Computed values

Calculations on CaSn2Se3 (P-3m1) with hybrid DFT (HSE06) yield a strong-absorption onset (α = 10 μm⁻¹) of 2.059 eV, a reflectance R at λ = 589 nm of 40.80 %, a refractive index n (λ = 589 nm) of 4.469, an extinction coefficient κ (λ = 589 nm) of 0.536, a refractive index n (λ = 193 nm) of 0.994 and an extinction coefficient κ (λ = 193 nm) of 1.919. Calculations on SrSnO₃ (P4/mbm, #127) with DFT (r2SCAN) yield a strong-absorption onset (α = 10 μm⁻¹) of 4.189 eV, a reflectance R at λ = 589 nm of 11.34 %, a refractive index n (λ = 589 nm) of 2.015, an extinction coefficient κ (λ = 589 nm) of 0.000, a refractive index n (λ = 193 nm) of 2.349 and an extinction coefficient κ (λ = 193 nm) of 0.351. Calculations on wolframite-type MgMoO4 (P2/c) with DFT (PBEsol) yield a strong-absorption onset (α = 10 μm⁻¹) of 2.974 eV, a reflectance R at λ = 589 nm of 21.43 %, a refractive index n (λ = 589 nm) of 2.724, an extinction coefficient κ (λ = 589 nm) of 0.000, a refractive index n (λ = 193 nm) of 1.954 and an extinction coefficient κ (λ = 193 nm) of 0.656. Experimentally, MgMoO4 (C2/m) has a refractive index of 1.84 (powder, at 589 nm, greatest principal value, grain immersion in white light). Calculations on beta-MoSi₂ (-1.5% uniaxial strain along [11-20], other dimensions held) with Hartree-Fock yield a strong-absorption onset (α = 10 μm⁻¹) of 6.439 eV, a reflectance R at λ = 589 nm of 28.81 %, a refractive index n (λ = 589 nm) of 3.318, an extinction coefficient κ (λ = 589 nm) of 0.000, a refractive index n (λ = 193 nm) of 4.813 and an extinction coefficient κ (λ = 193 nm) of 0.141. Experiment gives unstrained MoSi2 (I4/mmm) a refractive index of 4.732 (along c).